Calculated properties

| Formula | Space group | Theory | Remark | Bulk modulus [GPa] | measured |
|---|---|---|---|---|---|
| IrMo$_{3}$Ta$_{4}$ | Pmmm | DFT-r2SCAN | - | 255 | - |
| AlLu$_{2}$LaO$_{6}$ | Pmn2$_{1}$ | SevenNet-0 (machine-learned potential) | - | 131 | - |
| Sb$_{2}$H$_{8}$IBr | P4mm | PET-OMAD-S+D3(BJ) (machine-learned potential) | - | 24 | - |
| AlTi$_{4}$CN$_{2}$ | P6$_{3}$/mmc | PET-MAD-S 1.6 (machine-learned potential) | - | 182 | - |
| SrPd2As3P | Imm2 | DFT-r2SCAN | - | 81 | - |
| Ga$_{4}$B$_{2}$N$_{4}$AsP | Cm | DFT-PBEsol | - | 167 | - |
| Cu$_{2}$YMg | Fm$\bar{3}$m | SevenNet-l3i5 (machine-learned potential) | - | 72 | - |
| Au4C6Se3S3 | P1 | PET-OMAD-S (machine-learned potential) | - | 26 | - |
| AlS (aluminium monosulfide) | Fm$\bar{3}$m | DFT-r2SCAN | - | 80 | - |
| Ru3Co2RhAl6 | Cmmm | DFT-PBEsol | doubtful: it relaxed to a cell whose proportions differ from the given one's by over 8% | 207 | - |
| Ni$_{2}$PtFeMn$_{2}$ | P4mm | DFT-PBEsol | - | 188 | - |
| CsRbK2Pt2Te4 | C2 | PET-OMat-S (machine-learned potential) | - | 21 | - |
| GaY$_{2}$Te | R$\bar{3}$m | DFT-PBEsol | - | 65 | - |
| Pd$_{3}$Sc$_{2}$Mg | P4/mmm | DFT-PBEsol | - | 115 | - |
| Al$_{2}$Mo$_{2}$TaW$_{3}$ | Pmm2 | HSEsol | - | 261 | - |
| ZnNi$_{3}$Co$_{3}$Ru | Fmm2 | MACE-MPA-0 (machine-learned potential) | - | 191 | - |
| TiTa$_{5}$C$_{5}$Si | Cm | PET-MAD-S 1.6 (machine-learned potential) | - | 115 | - |
| Ni$_{2}$MgH$_{3}$ | Cmce | DFT-PBEsol | - | 127 | - |
| SrY$_{2}$O$_{4}$ (strontium yttrate) | Cmcm | MACE-MPA-0+D3(BJ) (machine-learned potential) | - | 124 | - |
| Pd5Ni | C2/m | DFT-r2SCAN | - | 181 | - |
| Ni$_{2}$W | P6/mmm | MEAM (force field) | - | 320 | - |
| Ag$_{3}$SrBa$_{2}$O$_{6}$ | C2/m | DFT-r2SCAN | - | 97 | - |
| SnInSb | R3m | PET-MAD-S 1.6 (machine-learned potential) | - | 29 | - |
| W$_{2}$InScO$_{8}$ | P$\bar{3}$m1 | CAM-B3LYP+SOC | - | 30 | - |
| Na2ScSbSe2S2 | P2/m | SG4 | - | 46 | - |
| CaCuBi | P63mc | MACE-MPA-0 (machine-learned potential) | - | 45 | - |
| Sn$_{2}$Ge$_{2}$RuP$_{4}$ | P1 | PET-OMat-S (machine-learned potential) | - | 85 | - |
| Zr2ZnN | Cmcm | DFT-PBEsol | - | 153 | - |
| GaCuBe2S4 | #121 | PET-MAD-S 1.6+D3(BJ) (machine-learned potential) | - | 92 | - |
| CuAgO2 | I4122 | DFT-r2SCAN | - | 141 | CuAgO2 (C2/m): bulk modulus = 118.2 GPa (high-pressure X-ray powder diffraction to 36 GPa) |
| Ni$_{16}$RhIr$_{3}$W$_{4}$ | P$\bar{4}$3m | MACE-MPA-0 (machine-learned potential) | - | 314 | - |
| Cu$_{8}$CaAs$_{4}$ | I4/m | SevenNet-0 (machine-learned potential) | - | 65 | - |